{"compound": "tetragonal Ce3ZrO8", "space_group": "P4/mmm", "method": "GGA-PBEsol", "volume [Å³/atom]": 13}
{"compound": "TiNb2S4Se2", "space_group": "P-3m1", "method": "HSEsol", "calculated E_g [eV]": 0.0}
{"compound": "orthorhombic BaMg14Ga", "space_group": "Amm2", "method": "vdW-DF", "calculated E_g [eV]": 0.0}
{"compound": "K2TeO3", "space_group": "P-3", "system": "-4.5% biaxial strain in the (0001) plane, other dimensions held", "method": "GGA-PBEsol", "ΔE vs. the undeformed cell [meV per atom]": 23.33, "mean in-plane normal stress in the tension-positive convention [GPa]": -4.373}
{"compound": "Pt4SiGe3", "space_group": "Pm", "system": "-1% biaxial strain in the (010) plane", "method": "GGA-PBEsol", "first-shell Si bond distance (max.) [Å]": 2.622, "(010) out-of-plane strain [%]": 1.245}
{"compound": "zinc-blende cuprous iodide", "method": "PBE+U", "elastic stiffness constant C44 [GPa]": 17.81, "Poisson's ratio ν_H in the Hill approximation": 0.327, "aggregate compressional wave velocity V_P [km/s]": 2.994, "transverse elastic wave velocity in the polycrystal [km/s]": 1.517, "Debye temperature derived from elastic moduli [K]": 165.1, "expt.": "C44 18.2 GPa (sphalerite), longitudinal speed of sound 2.797 km/s (zincblende, single crystal, 300 K, Hill average of single-crystal constants, ultrasonic pulse), Debye temperature 181 K (zincblende)"}
{"compound": "orthorhombic BiTaSe4", "space_group": "Cmmm", "method": "MACE-MPA-0 (machine-learned potential)", "remark": "without LO-TO splitting", "top zone-centre optical mode [cm^-1]": 216}
{"compound": "monoclinic Ni3Cu3Sn2", "space_group": "Pm", "system": "uniaxial strain ε = -2% along [100]", "method": "GGA-PBE", "average DOS within approximately ±0.2 eV of the Fermi level [states/eV per atom]": 0.488, "ΔE vs. the undeformed cell [meV per atom]": 1.389, "tension-positive uniaxial stress [GPa]": -1.665}
{"compound": "zinc-blende Si0.5Sn0.5", "method": "GW (G0W0@LDA)", "calculated min. direct gap [eV]": 1.066}
{"compound": "trigonal CdZn2SeTe2", "space_group": "P3m1", "method": "GGA-PBE", "volume [Å³/atom]": 29}
{"compound": "cassiterite (tin(IV) oxide)", "system": "+2.4% (110) biaxial strain", "method": "GGA-PBE", "volume [Å³/atom]": 13, "expt.": "unstrained SnO2 (P42/mnm): volume 11.92 Å³/atom (diffraction)"}
{"compound": "tetragonal Rb4HCl3", "space_group": "P4/mmm", "system": "-1.5% (100) biaxial strain", "method": "PBEsol+D3", "ΔE vs. the undeformed cell [meV per atom]": 1.304, "mean in-plane normal stress in the tension-positive convention [GPa]": -0.427}
{"compound": "tetragonal mercury thioindate (HgIn2S4)", "space_group": "P-42m", "method": "HSEsol", "calculated E_g [eV]": 1.8, "expt.": "HgIn2S4 (Fd-3m): band gap 1.64 eV (300 K, optical transmission)"}
{"compound": "monoclinic ordered In0.6Al0.4As", "space_group": "Cm", "method": "GGA-PBE", "remark": "doubtful: the gap is so narrow that the bands may be inverted", "CBM effective mass [m0]": 0.02}
{"compound": "Cd3ZnO4", "space_group": "P1", "method": "r²SCAN", "remark": "doubtful: it includes the strain energy of another functional's geometry", "ΔE vs. C2/m order [meV per atom]": -1.343}
{"compound": "body-centered cubic elemental tantalum", "method": "GGA-PBEsol", "D_calc [g/cm³]": 16.99, "mean nearest-neighbour distance [Å]": 2.843, "unit-cell edge length a [Å]": 3.283, "avg. NN distance at the Ta site (8 neighbors) [Å]": 2.843, "expt.": "density 16.6 g/cm³ (bulk), a = 3.3 Å (bcc, bulk)"}
{"compound": "Ru", "space_group": "Fm-3m", "method": "GFN1-xTB (tight binding)", "Hill-averaged shear modulus G_H [GPa]": 152.3, "VRH Young's modulus [GPa]": 370.0, "elastic stiffness constant C11 [GPa]": 349.0, "elastic stiffness constant C12 [GPa]": 149.4, "elastic stiffness constant C44 [GPa]": 202.3, "Poisson's ratio ν_H in the Hill approximation": 0.214, "expt.": "Ru (P63/mmc): Young's modulus 414 GPa (annealed); Ru (hcp, P63/mmc): shear modulus 173 GPa (298 K, annealed), Poisson's ratio 0.25"}
{"compound": "manganese aluminium boride MAB phase", "method": "GGA-PBEsol", "unit-cell edge length a [Å]": 2.871, "b-axis length [Å]": 11.00, "unit-cell parameter c [Å]": 2.797, "D_calc [g/cm³]": 5.958, "mean nearest-neighbour distance [Å]": 1.992, "expt.": "a = 2.92, b = 11.061, c = 2.896 Å (powder XRD, on the paper's own axes)"}
{"compound": "rhombohedral GeSi3C", "space_group": "R3m", "method": "GFN1-xTB (tight binding)", "bulk modulus B [GPa]": 96}
{"compound": "rhombohedral ScGaZnO4", "space_group": "R3m", "method": "GGA-PBE", "remark": "doubtful", "hole conductivity effective mass (directional harmonic mean) [m0]": 1.250}
{"compound": "rhombohedral In2RuFeO6", "space_group": "R3", "method": "GGA-PBEsol", "volume [Å³/atom]": 11}
{"compound": "Hf3N2O3", "space_group": "Cmcm", "system": "-1.5% uniaxial strain along [100]", "method": "vdW-DF-cx", "CBM effective mass [m0]": 0.85}
{"compound": "tetragonal Bi2IrCoO6", "space_group": "P4mm", "method": "GGA-PBE", "calculated E_g [eV]": 0.0}
{"compound": "anti-rutile dititanium nitride", "system": "-0.5% (001) biaxial strain", "method": "PET-OMat-S (machine-learned potential)", "ΔE vs. the undeformed cell [meV per atom]": 0.900, "mean in-plane normal stress in the tension-positive convention [GPa]": -2.382}